DFT results

We ran DFT-PBEsol on ordered Al₁.₅Ga₀.₅O₃ (Cm) and found that its frequency of the lowest Γ-point optical mode (negative values denote imaginary frequencies) is 155.3 1/cm.

We ran DFT-PBEsol on MnCrTi₂O₆ (R3) (remark: not the ground state) and found that its crystal density is 4.922 g/cc, its mean nearest-neighbor separation is 1.945 Å, its lattice parameter along the a axis is 5.044 Å, its cell parameter along the c axis is 13.72 Å and its mean distance between the chromium site and the 6 closest atoms is 1.992 Å.

When FeNiF₄ (Cmmm) is calculated with LAK, the highest spin magnetic moment among all atomic sites is 3.761 μ_B.

When ordered Sn₀.₂₅Si₀.₇₅ (P3m1) (P = 1.5 GPa) is calculated with PET-MAD-S 1.6 (machine-learned potential), the mean atomic volume is 23 Å^3/atom.

When RuIr2NbO8 (Cmm2) is calculated with PBE+U, the calculated band gap is 0.0 eV.

We ran MS2 on BaCaTi₂O₆ (P4mm) (remark: doubtful) and found that its directionally averaged hole effective mass (harmonic mean) is 1.570 m_e.

In the lab, PtSe2 (P-3m1) at ambient pressure shows a volume of 20.18 Å³/atom (diffraction). We ran SevenNet-l3i5 (machine-learned potential) on PtSe2 (Pa-3) (at 3 GPa) and found that its mean atomic volume is 20 Å^3/atom.

We ran DFT-PBEsol on Pt3CoSiGe3 (Pm) and found that its mean atomic volume is 15 Å^3/atom.